Q: What does OFR2 give for C40 tantalum disilicide in P6₄22, No. 181?
A: The cell volume per atom is 14.3 Å³/atom.
Experimentally, it has a volume of 14.47 Å³/atom (diffraction).

Q: What does hybrid DFT (HSE06) give for Pb3MgS2Se2 in R-3m?
A: The cell volume per atom is 25.6 Å³/atom.

Q: What does optPBE-vdW give for Co₂MnVTa₂ in C2/m, No. 12?
A: The cell volume per atom is 13.4 Å³/atom.

Task: estimate the DFT-PBEsol result for PdMg₂Si₂ in P4/mbm, No. 127.
Answer: cell volume per atom 16.6 Å³/atom

Task: estimate the mBEEF result for Cu₄AuZr in F4̄3m, No. 216.
Answer: cell volume per atom 13.6 Å³/atom

Task: estimate the MACE-MPA-0 (machine-learned potential) result for Nb2WAu2 in I4/mmm.
Answer: cell volume per atom 17.5 Å³/atom

Q: What does PBEsol+D3 give for Li₃NaSe₂ in P4̄m2, No. 115?
A: The cell volume per atom is 19.1 Å³/atom.

Q: What does hybrid DFT (HSE06) give for Cs2NaNbSe4 in I-42m?
A: The cell volume per atom is 36.2 Å³/atom.

Q: What does hybrid DFT (HSE06) give for LaScCu2O2Te2 in P4mm?
A: The cell volume per atom is 18.8 Å³/atom.

Q: What does SevenNet-l3i5+D3(BJ) (machine-learned potential) give for CsTaOBrF3 in P1?
A: The cell volume per atom is 23.4 Å³/atom.

Q: What does GFN1-xTB (tight binding) give for Si₇C in Pmm2, No. 25 (uniaxial strain ∥ [100]: -0.8%)?
A: The cell volume per atom is 18.7 Å³/atom.

Q: What does GFN1-xTB (tight binding) give for W2Mo2S7Se in P3m1 (+0.75% biaxial strain in the (0001) plane) (remark: doubtful: it relaxed to a cell whose proportions differ from the given one's by over 8%)?
A: The cell volume per atom is 17.7 Å³/atom.

Task: estimate the hybrid DFT (HSE06) result for Al5As2P3 in R3m.
Answer: cell volume per atom 21.5 Å³/atom

Q: What does r2SCAN+SOC give for Ga₄V₂Sc in I4/mmm, No. 139?
A: The cell volume per atom is 15.3 Å³/atom.

Q: What does TPSS give for NbSiP in P4/nmm, No. 129?
A: The cell volume per atom is 15.1 Å³/atom.

Task: estimate the DFT-PBEsol result for MoNiP₂ in P6₃/mmc, No. 194.
Answer: cell volume per atom 13.1 Å³/atom